DFT results

At the r2SCAN level, MgAl3ZrN5 (R3m, #160) shows a mean atomic volume of 10.9 Å^3/atom. At the r2SCAN level, PbBiSbTe4 (R-3m, #166) shows a mean atomic volume of 35.2 Å^3/atom. According to r2SCAN+rVV10, B1 yttrium antimonide has a mean atomic volume of 29.6 Å^3/atom. Experimentally, YSb (Fm-3m) has a volume of 29.28 Å³/atom (diffraction). At the r2SCAN+U+rVV10 level, Mn2F5 (P-1, #2) shows a mean atomic volume of 13.1 Å^3/atom.